1. S2Se4Sn3, sheet: r2SCAN meta-GGA calculated smallest direct gap 1.637 eV
2. C2SiTi (#186), with the lattice vectors of ZrSiC2: DFT (PBEsol) calculated smallest direct gap 1.185 eV
3. BiCl2CuS (#63), -1% [010] uniaxial strain: DFT (PBE) calculated smallest direct gap 0.606 eV; vs experiment: unstrained BiCl2CuS (orthorhombic Cmcm): band gap = 1.25 eV (powder, UV-vis-NIR diffuse reflectance)
4. Al3Ga2InN6 (#8): GLLB-SC calculated smallest direct gap 3.377 eV
5. ordered GaTe0.5Se0.5 (#164), -3.6% [0001] uniaxial strain: HSE06 hybrid DFT calculated smallest direct gap 0.840 eV; vs experiment: GaTe0.5Se0.5 (alloy, monoclinic, C2/m): band gap = 1.8 eV (nanostructure, photoluminescence)
6. ordered Ge0.5Si0.5C (#115), -0.75% (001) biaxial strain: GW (G0W0 from LDA) calculated smallest direct gap 2.718 eV
7. Al2B3N5 (#5): PBE0 calculated smallest direct gap 5.872 eV
8. Br2LuO2Sc (#99), -1.2% (001) biaxial strain: DFT (PBEsol) calculated smallest direct gap 3.876 eV
9. ordered Mg0.25Cd0.5Zn0.25O (#6), +3% axial strain along [001] at fixed cross-section: HSE06@PBE calculated smallest direct gap 1.928 eV
10. scandium oxide (#12), -3.6% axial strain along [001] at fixed cross-section: r2SCAN meta-GGA calculated smallest direct gap 4.468 eV; vs experiment: unstrained Sc2O3 (Ia-3): band gap = 5.7 eV
11. ordered CsTa0.5Nb0.5O3 (#25), -1.2% (001) biaxial strain: DFT (PBE) calculated smallest direct gap 2.651 eV
12. InScN2 (P3m1), +2% biaxial strain in the (0001) plane, other dimensions held: PBE0 calculated smallest direct gap 3.015 eV
13. C5Si4Ti (#156): GFN1-xTB (tight binding) calculated smallest direct gap 0.877 eV
14. HfLa2O6Pb (#148): HSEsol calculated smallest direct gap 3.729 eV
15. antifluorite magnesium stannide, pressurized to 1.5 GPa: PBE0 calculated smallest direct gap 2.868 eV; vs experiment: Mg2Sn (Fm-3m) at ambient pressure: smallest direct gap = 1.2 eV
16. Ga3As2Sb (I-4m2), on the lattice of Al3As2Sb: B3LYP calculated smallest direct gap 1.020 eV
17. ordered SnHf0.5Zr0.5O3 (#123): LDA (VWN) calculated smallest direct gap 1.718 eV
18. HfMgN2 (#122): HSE06@PBE calculated smallest direct gap 3.832 eV
19. zinc-blende aluminum nitride: HSE06@PBE calculated smallest direct gap 5.345 eV; vs experiment: AlN (F-43m): smallest direct gap = 5.93 eV (film, spectroscopic ellipsometry)
20. IPSn (#8): DFT (PBEsol) calculated smallest direct gap 0.511 eV
21. La2NbO7Y (#40): DFT (PBE) calculated smallest direct gap 3.077 eV
22. ordered W0.5Mo0.5S0.5Se1.5 (#8), +5.4% [010]/[100] shear strain: HSE06@PBE (remark: doubtful: the k-points may have missed a band edge, or a crossing of bands) calculated smallest direct gap 1.780 eV
23. As5Ga3In3P (#25): PBEsol0 calculated smallest direct gap 1.514 eV
24. cubic gallium nitride: LDA (VWN) calculated smallest direct gap 1.556 eV; vs experiment: band gap = 3.23 eV (cubic, 300 K)